Computed values

Calculations on Ni2IrSi6 (P-3m1) with DFT-r2SCAN (remark: doubtful) yield an electronic density of states near the Fermi level (within about 0.2 eV) of 0.228 states/eV per atom.
Calculations on Mn3FeNi4 (P4/mmm) (-1% biaxial strain in the (001) plane) with DFT-PBEsol yield a calculated bandgap energy of 0.00 eV.
Calculations on ordered Hg0.5Zn0.5Se (P3m1) with PET-MAD-S 1.6 (machine-learned potential) yield a bulk elastic modulus of 52 GPa.
Calculations on LuScO3 (P3m1) (biaxial ε∥ = +3.6%, (0001) plane) with DFT-PBEsol yield a calculated lowest direct band-gap energy E_dir of 3.756 eV.
In the lab, unstrained Cu2ZnSnS4 (kesterite, I-42m) shows a = 5.427, c = 10.848 Å (powder, X-ray diffraction) and a density of 4.54 g/cm³ (powder, measured density, not X-ray, direct density measurement). Calculations on Cu2ZnSnS4 (I-42m) (+1.6% biaxial strain in the (100) plane) with DFT-PBE yield a c of 11.13 Å, a crystallographic density Dx of 4.406 g/cc, a mean NN distance of 2.352 Å, a d_min(Cu–first shell) of 2.325 Å and a d_max from Cu to its first coordination shell of 2.328 Å.
With DFT-PBE, we obtain for MgPbSeTe (R3m) a crystallographic density Dx of 6.459 g/cc, a mean NN distance of 2.952 Å, a cell length a of 4.271 Å, a c of 21.38 Å and a ⟨dNN⟩ (Mg site, 6-fold coordination) of 2.920 Å.
With rev-vdW-DF2, we obtain for Ge2Sc2Te5 (P-3m1) (uniaxial strain ε = +1.5% along [0001]) a strain energy of 0.793 meV per atom and an axial stress under uniaxial loading (tensile positive) of 0.617 GPa.
With LAK, we obtain for Mn2Hf (P6_3/mmc) an electronic density of states near the Fermi level (within about 0.4 eV) of 1.102 states/eV per atom.
With DFT (LDA), we obtain for Al6CuAuHf4 (C2/m) (biaxial ε∥ = +1%, (001) plane) a calculated bandgap energy of 0.00 eV.
With DFT-PBEsol, we obtain for OsMgCa2O6 (Fm-3m) an electronic density of states near the Fermi level (within about 0.2 eV) of 0.450 states/eV per atom, a spin polarization around the Fermi energy of 27.17 % and a largest local spin magnetic moment μ_spin of 0.882 μ_B.
Experiment gives InI (Cmcm) a volume of 37.35 Å³/atom (diffraction). Calculations on InI (Pm-3m) with PET-MAD-S 1.6 (machine-learned potential) yield an atomic volume of 37.7 Å3/atom.
With DFT-r2SCAN, we obtain for NiCo3RuSi10 (Imm2) (under biaxial strain of +3% in the (001) plane, other dimensions fixed) (remark: doubtful) a strain energy of 28.97 meV per atom.
Experiment gives LaC2 (I4/mmm) a = 3.934, c = 6.572 Å (diffraction) and a density of 5290 kg/m³, or 5.29 g/cm³ (CaC2 type). With DFT-PBE, we obtain for tetragonal LaC2 (I4/mmm) a cell length a of 3.951 Å, a c of 6.575 Å, a crystallographic density Dx of 5.271 g/cc and a mean NN distance of 1.743 Å.
Calculations on wurtzite BeTe (P63mc) (-2.4% biaxial strain in the (0001) plane) with GFN1-xTB (tight binding) yield a strain energy of 17.16 meV per atom and an average in-plane stress (σxx + σyy)/2 (tensile > 0) of -5.533 GPa.
With DFT-PBEsol, we obtain for ordered Cd0.5Mg0.5Te (P3m1) (under biaxial strain of +1.6% in the (0001) plane, other dimensions fixed) an orientationally averaged effective hole mass (harmonic average) of 0.459 mₑ, a strain energy of 4.340 meV per atom and an average in-plane stress (σxx + σyy)/2 (tensile > 0) of 1.335 GPa.
When unstrained Si3N4 (P63/m) is measured, the electronic permittivity is 4. When unstrained Si3N4 (amorphous) is measured, the refractive index is 2.02 (at 633 nm). Calculations on willemite-II Si3N4 (I-43d) (biaxial ε∥ = -1.5%, (111) plane) with DFT-PBE yield a lowest q = 0 optical phonon frequency ν_opt (minus sign if imaginary) of 273.7 1/cm, a ⟨ε∞⟩ of 4.654, a directionally averaged long-wavelength refractive index of 2.157 and a birefringence Δn (ne − no) of 0.020.
With DFT-PBEsol, we obtain for a 2D sheet of HfSSe (remark: without LO-TO splitting) a maximum zone-center phonon frequency (no LO-TO splitting) of 310 1/cm.
With PET-OMat-S (machine-learned potential), we obtain for HgNdMgLi (F-43m) (remark: not the ground state) a lowest q = 0 optical phonon frequency ν_opt (minus sign if imaginary) of 84.50 1/cm.
With DFT-r2SCAN, we obtain for FeInSr3O6 (R-3c) a largest local spin magnetic moment μ_spin of 4.080 μ_B.
Calculations on HfZrRu2O8 (C222) with DFT-PBEsol (remark: not the ground state) yield a crystallographic density Dx of 6.433 g/cc, a mean NN distance of 1.999 Å, a cell length a of 5.517 Å, a lattice constant b of 10.17 Å, a c of 5.518 Å and a ⟨dNN⟩ (Ru site, 6-fold coordination) of 1.993 Å.
Experimentally, unstrained HfN (rock salt, Fm-3m) has a bulk modulus of 306 GPa (from single-crystal elastic constants). Calculations on HfN (Fm-3m) (using the TiN cell parameters) with SevenNet-0 (machine-learned potential) yield a bulk elastic modulus of 388 GPa.
With DFT-PBEsol, we obtain for LaN3O6 (R3m) (biaxial ε∥ = -3.6%, (0001) plane) (remark: doubtful) an orientationally averaged effective hole mass (harmonic average) of 2.176 mₑ.
Calculations on spinel V2CuS4 (biaxial ε∥ = -1%, (110) plane) with DFT-PBEsol (remark: doubtful: the average over energy may be far from the value at the Fermi level itself, and can even change the other way) yield an electronic density of states near the Fermi level (within about 0.4 eV) of 0.823 states/eV per atom.
With DFT-PBEsol, we obtain for Zn5MgS6 (P3m1) an atomic volume of 19.7 Å3/atom.